Simulation summary

Task: estimate the r2SCAN result for α-MoO3·H2O.
Answer: bulk modulus B 30 GPa

Task: estimate the r2SCAN result for tetragonal Li2Zn2S3 (space group P42/nmc, no. 137).
Answer: crystal density 3.22 g/cm³, formation energy ΔEcp relative to the most competing phases 64 meV atom⁻¹ and E_coh 3.28 eV/atom

Task: estimate the PBEsol, with faces that a learned potential relaxed and DFT didn't result for Hf4Zr5 (space group P63/mmc).
Answer: formation energy of a 5 nm nanoparticle from MLIP-relaxed slabs (no DFT relaxation) 0.342 eV/atom

Task: estimate the r2SCAN result for tetragonal Fe3PdAl4 (space group P4/mmm, no. 123).
Answer: maximum atomic magnetic moment μ_max 2.22 μ_B, saturation magnetisation μ_0M_s 0.00 T, absolute spin polarisation at the Fermi level 0.00 % and energy change from FM to the most stable non-FM ordering -74 meV per magnetic atom

Task: estimate the HSE06 result for Mg2Hf5O12 (space group P-1).
Answer: calculated lowest direct bandgap 6.33 eV

Q: What does PBEsol give for orthorhombic MgNiIr (space group Cmcm, no. 63)?
A: The rigidity modulus is 72 GPa and the modulus of elasticity is 190 GPa.

Q: What does DD-r2SCANH with spin-orbit coupling give for Cu3TaSe2S2 (space group Pmn21)?
A: The calculated band gap is 1.40 eV.

Q: What does an estimate of Ce³⁺'s light (PBEsol ΔSCF and a learned potential's force constants) give for delta-strontium metasilicate?
A: The estimated Stokes shift of the Ce³⁺ emission is 0.20 eV and the predicted full width at half maximum of each of the two Ce³⁺ emission sub-bands at 300 K is 182 meV.

Task: estimate the r2SCAN+rVV10 result for Fr (space group Im-3m) (no spin).
Answer: crystal density 3.28 g/cm³ and density of states at the Fermi level 1.255 per eV per atom

Q: What does r2SCAN+rVV10 give for orthorhombic Rb3AlP2 (space group Ibam, no. 72) (remark: with most of the surface rearranged)?
A: The Wulff shape elongation is 1.09, the equilibrium morphology flatness is 1.43, the area fraction of the dominant facet family in the Wulff shape is 54 %, the area-weighted mean surface energy from the Wulff construction is 0.30 J/m2, the formation energy ΔEf for a 5 nm crystallite is -0.515 eV/atom and the Wadell sphericity of the Wulff polyhedron is 0.90.

Task: estimate the r2SCAN result for the (10-10) hexagonal HoScOs4 surface (space group P63mc, no. 186).
Answer: work function Φ 3.38 eV

Task: estimate the r2SCAN result for the (10-13) surface of BaNd2Ir2H12Te (space group P-3m1) (remark: perhaps lowered by a distortion).
Answer: E_surf 0.61 J/m2

Q: What does r2SCAN give for orthorhombic Ca8Ni3Au5 (space group Cmm2, no. 35)?
A: The rigidity modulus is 24 GPa and the modulus of elasticity is 62 GPa.

Task: estimate the r2SCAN result for the (510) surface of Y4Hf5N10 (space group C2/m).
Answer: E_surf 1.24 J/m2

Task: estimate the r2SCAN result for Ba4PdPt3Si4 (space group P1).
Answer: bulk modulus B 51 GPa

Q: What does r2SCAN+rVV10 give for a V_{Cl}^{0} center in rhombohedral CrZr6Cl12 (space group R-3, no. 148) (Cl-rich conditions)?
A: The formation energy is 4.68 eV.

Task: estimate the r2SCAN result for Ta6Au5C4 (space group P63/mmc).
Answer: cell volume per atom 14.6 A^3/atom

Q: What does the study of adsorption in HSE06 (starting from r2SCAN's structures) give for the (101) L10 CuAu surface (space group P4/mmm, no. 123)?
A: The DFT-HSE06 adsorption energy of atomic oxygen is 2.15 eV, the adsorption energy E_ads of OH calculated with the HSE06 hybrid functional is 0.82 eV and the HSE06 adsorption energy of O relative to that of OH is 1.34 eV.

Task: estimate the r2SCAN result for Na3CuNb2Sb2O12 (space group P-1).
Answer: enthalpy of formation -2.10 eV/atom

Task: estimate the r2SCANh result for monoclinic BaRu2Al5 (space group C2/m, no. 12).
Answer: calculated band gap 0.00 eV

Task: estimate the r2SCAN+rVV10 result for orthorhombic K2Pt2V2OS7 (space group Pmn21, no. 31).
Answer: enthalpy of formation -1.09 eV/atom

Task: estimate the r2SCAN+rVV10 result for the (100) orthorhombic ZnBe2SeS2 surface (space group Cmc21, no. 36).
Answer: E_surf 0.63 J/m2

Q: What does the study of a defect (r2SCAN, against HSE06's band edges, with one trapped carrier's self-interaction removed) give for a Be_{Ga} center in orthorhombic MgGa2SiN4 (space group Pmn21, no. 31)?
A: The ΔHf of the defect at EF = E_VBM + Eg/2 in its most favorable growth limit is 1.22 eV.

Task: estimate the r2SCAN+D4 result for trigonal Li14Pt5B10C10 (space group P-3m1, no. 164) (treated as non-magnetic).
Answer: enthalpy of formation -0.45 eV/atom